| Crystal | Space group | Case | observed | Method | Remark | Result |
|---|---|---|---|---|---|---|
| TaWV2S8 | P3m1 | - | - | HSE06+D3(BJ) | - | V/N 17.0 Å³ per atom |
| Ge2Si2WZr | P4mm, No. 99 | - | - | PBEsol | - | C33 304.1 GPa; C44 164.2 GPa; orientationally averaged unscreened plasma frequency 4.624 eV; ω_p (basal plane) 5.098 eV; Drude ħω_p (c-axis component) 3.487 eV; (ρλ)_avg over directions 15.83 10⁻¹⁶ Ω m² |
| ScZn2 | Cmmm | - | - | BEEF-vdW | - | V/N 17.8 Å³ per atom |
| AsBaHHg | P4/nmm, No. 129 | -1.5% equibiaxial strain in (001), other strain components zero | - | MGGAC | - | computed energy band gap 0.00 eV |
| Ca2NiPdZn | Imm2, No. 44 | at 5 GPa | - | vdW-DF-cx | - | D(E) averaged from about 0.2 eV below to about 0.2 eV above E_F 0.449 states/eV per atom |
| C3NbTa2 | C2/m, No. 12 | - | - | r2SCAN | - | V/N 11.2 Å³ per atom |
| SrMg4 | I4/m | - | SrMg4 (P63/mmc): volume = 30.15 Å³/atom (diffraction) | HSE06 | - | V/N 28.3 Å³ per atom |
| FeNb3 | Fm-3m, No. 225 | in the Nb3Ru lattice | - | HSE06 | - | computed energy band gap 0.00 eV |
| stannite CZGSe | - | +2% (001) biaxial strain | - | PBEsol | without LO-TO splitting | top zone-centre optical mode 252 cm⁻¹ |
| V2Cr3 | I4/mmm | - | - | LDA | - | D(E) averaged from about 0.2 eV below to about 0.2 eV above E_F 0.618 states/eV per atom |
| AcF2I | P-3m1, No. 164 | uniaxial [1-100] strain of -2.4%, laterally clamped | - | HISS | - | computed energy band gap 5.69 eV |
| ScAsS3Se | P1 | - | - | r2SCAN | - | minimum optical phonon frequency ω_min at the Γ point (imaginary modes negative) 61.21 cm⁻¹ |